Calculated properties

DFT-LDA run on rocksalt zirconium nitride (Fm-3m, no. 225) finished: volume = 12 Å³/atom; vs measured: volume = 11.99 Å³/atom (diffraction)
DFT (PBE) run on Mg2TiSiO6 (R3, no. 146), +3% strain along [0001], no Poisson relaxation finished: lowest optical phonon at the zone centre (negative if imaginary) = 206.3 cm⁻¹
PBEsol+D3(BJ) run on InGaS2 (R3m, no. 160), at the lattice parameters of InGaSe2 finished: calculated band gap = 0.5 eV
DFT (PBE) run on MgPb4Se3Te2 (Cm, no. 8), [100], [010] shear strain component = +2.25% finished: hole mass (harmonic mean over directions) = 0.206 m_e, energy relative to the unstrained cell = 0.625 meV/atom, shear stress = 0.298 GPa
SevenNet-0 (machine-learned potential) run on InGa2YN4 (P-42m, no. 111) finished: volume = 14 Å³/atom
r2SCAN meta-GGA run on zincblende SnGe finished: shear modulus (Hill average) = 35.96 GPa, Young's modulus (Hill average) = 88.49 GPa, elastic constant C11 = 88.87 GPa, elastic constant C12 = 37.60 GPa, elastic constant C44 = 45.11 GPa
PET-OMAD-S (machine-learned potential) run on WMoO6 (P4cc, no. 103), 2.5 GPa finished: volume = 13 Å³/atom
DFT-LDA run on RuIrO4 (Cmmm), -0.8% biaxial strain in the (010) plane finished: density of states within about 0.2 eV of the Fermi level = 0.444 states/eV per atom, energy relative to the unstrained cell = 3.202 meV/atom, mean in-plane stress, positive in tension = -6.506 GPa
DFT (PBEsol) run on TaN (P-62m), +1% biaxial strain in the (0001) plane finished: lattice constant a = 5.229 Å, lattice constant c = 2.880 Å, density = 14.24 g/cm³, mean distance to the nearest neighbour = 2.087 Å, shortest distance from N to its first shell of neighbours = 2.049 Å, longest distance from N to its first shell of neighbours = 2.161 Å; vs measured: unstrained TaN (ε, hexagonal, P-62m): a = 5.191, c = 2.906 Å, density = 13800 kg/m³, or 13.8 g/cm³
PET-OMat-S (machine-learned potential) run on TiTaN2 (P4/mmm, no. 123), +2% biaxial strain parallel to (001) finished: volume = 11 Å³/atom
DFT-LDA run on SnZnO2 (Cm) finished: mean electron mass = 0.65 m_e
r2SCAN meta-GGA run on K2AgSbBr6 (Fm-3m, no. 225), 2 GPa finished: volume = 32 Å³/atom